formula	symmetry	case	functional	remark	calculated band gap [eV]	lab value
orthorhombic potassium palladium cobalt sulfide K$_{2}$Pd$_{2}$CoS$_{4}$(110)	Fmmm, No. 69	film thickness 10.5 Å	HISS	-	1.5	-
triclinic intermetallic Fe$_{2}$Co$_{3}$Pd$_{3}$	P$\bar{1}$, No. 2	-	HSE06	-	0.0	-
monoclinic intermetallic Ta$_{6}$Nb$_{5}$(001)	C2/m, No. 12	film thickness 12.4 Å	PBEsol	-	0.0	-
tetragonal intermetallic Fe$_{2}$PdPt$_{5}$	I4/mmm, No. 139	-	PBEsol+DMFT	not the ground state	0.0	-
Sc2BiSbO8	Cmmm	(010) surface, 3.5 Å film	HSE06	-	2.5	-
orthorhombic titanium cobalt germanide TiCoGe(100)	Pnma, No. 62	film thickness 12.3 Å	PBEsol	-	0.0	-
monoclinic tungsten gallium selenide WGaSe$_{4}$	C2/m, No. 12	-	HSE06	-	0.0	-
cubic Hf$_{3}$ZrMn$_{4}$Rh$_{4}$Ge$_{4}$	P$\bar{4}$3m, No. 215	-	HSE06	-	0.9	-
monoclinic silver zinc gallium selenide AgZnGaSe$_{3}$(010)	Cm, No. 8	film thickness 6.0 Å	N12-SX	-	2.4	-
trigonal SrAlSiH	P3m1, No. 156	-	evGW0@r2SCAN	-	1.3	optical gap = 0.63 eV (at an unstated temperature, by optical absorption)
CaNi2Ga2	I4/mmm	(100) surface, 4.1 Å film	HSE06	-	0.0	-
palladium nickel phosphide PdNiP	-	film, in (100) orientation,, thickness ≈ 14 Å, indices referred to the ordered cell, Pt substituted for the outermost Ni	HSE06	-	0.0	-
CaIrO3-type MgSiO$_{3}$(110)	-	film thickness 7.7 Å	HISS	-	5.4	bulk MgSiO3 (enstatite, Pbca): band gap = 8.8 eV (300 K, normal-incidence specular reflectance)
tetragonal intermetallic FeCo$_{2}$Pt(110)	P4mm, No. 99	film thickness 5.6 Å	HSEsol	-	0.0	-
trigonal intermetallic NiCu$_{2}$	P$\bar{3}$m1, No. 164	-	PBEsol+DMFT	-	0.0	-
hexagonal Mo$_{2}$CSi(11$\bar{2}$0)	P$\bar{6}$m2, No. 187	film thickness 8.9 Å	r2SCAN+SOC	-	0.0	-
orthorhombic LaCo$_{2}$GeN	Cmcm, No. 63	-	HSEsol	-	0.0	-
triclinic sodium lithium tungsten oxide Na$_{3}$LiWO$_{5}$	P$\bar{1}$, No. 2	-	PBEsol	-	3.5	-
monoclinic Tl$_{2}$SnF$_{2}$Cl$_{4}$	C2/m, No. 12	-	HSE06	-	3.9	-
intermetallic Co$_{2}$PtNi$_{2}$	-	film, in (10$\bar{1}$1) orientation,, thickness ≈ 9 Å, indices referred to the ordered cell, Pd substituted for the outermost Co	LDA	-	0.0	-
hexagonal potassium cobalt chloride KCoCl$_{3}$(10$\bar{1}$0)	P6$_{3}$/mmc, No. 194	film thickness 11.8 Å	HSE06	-	4.1	-
intermetallic RuIr$_{2}$Co$_{2}$	-	film, in (0001) orientation,, thickness ≈ 10 Å, indices referred to the ordered cell, Rh substituted for the outermost Ir	PBEsol	-	0.0	-
Ca2Pd3	P4/mbm	-	HISS	-	0.0	-
Au2Cu	Pnma	(100) surface, 8.3 Å film	r2SCAN	-	0.0	-
tetragonal potassium magnesium tin telluride K$_{2}$MgSnTe$_{4}$	I$\bar{4}$2m, No. 121	-	PBEsol	-	0.8	-
orthorhombic intermetallic CaMg$_{5}$Pt$_{6}$(010)	Cmmm, No. 65	film thickness 19.1 Å	HSE03	-	0.0	-
Sc2S2Te	Immm	-	LDA	-	0.7	-
monoclinic SnGeIn$_{4}$Te$_{8}$	C2/m, No. 12	ultrathin sheet, 1L nanosheet	HSE06	doubtful: the cells may differ in a second way, such as a distortion that only some of them made, so their differences needn't come from the stated change	0.0	-
hexagonal intermetallic ScPd$_{2}$Sn(10$\bar{1}$0)	P6$_{3}$/mmc, No. 194	film thickness 11.6 Å	HSE06	-	0.0	bulk ScPd2Sn (BiF3 type, Fm-3m): band gap = 0 eV (a metal, no gap)
K2Li2SnTe4	Fmm2	(110) surface, 8.6 Å film	r2SCAN	-	1.8	-
In3Ga2As3Sb2	Imm2	-	HSE06	-	0.2	-
rhombohedral hafnium zirconium tantalum selenide HfZrTaSe$_{6}$	R3, No. 146	ultrathin sheet, layer count 2	rev-vdW-DF2	-	0.0	-